Compound	Symmetry	Case	Theory	Remark	Result	experiment
Hf10NiPd	C2/m	-	DFT-PBEsol	-	volume 20 Å³ per atom	-
SrPbSe2	R-3m	-	MS0	-	calculated smallest direct gap 1.855 eV	-
ZrIrP	Pnma	-	r2SCAN+SOC	-	calculated band gap 0.0 eV	-
Pt3Cu4	I4/mmm	(100) surface, 5.5 Å film	DFT-PBEsol	-	surface energy 2.0 J/m²	-
silver aluminum sulfide	P3m1	Bi on the Ag site, site fraction 1/9	GW (G0W0 from r2SCAN)	doubtful	calculated widest gap near the Fermi level 0.734 eV	undoped AgAlS2 (I-42d): band gap = 3.13 eV (single crystal, room-temperature gap)
BaAu (100)	Pnma	film 4.1 angstroms in thickness	DFT-PBEsol	-	surface energy 0.6 J/m²	-
WTi2SiC4	Pm	neutral W vacancy (site 2 of 2), 32-atom supercell	DFT (r2SCAN)	-	density of states within about 0.4 eV of the Fermi level 0.270 states/eV per atom	-
Pd2Au5Ag2	C2/m	-	SCAN+rVV10	-	calculated band gap 0.0 eV	-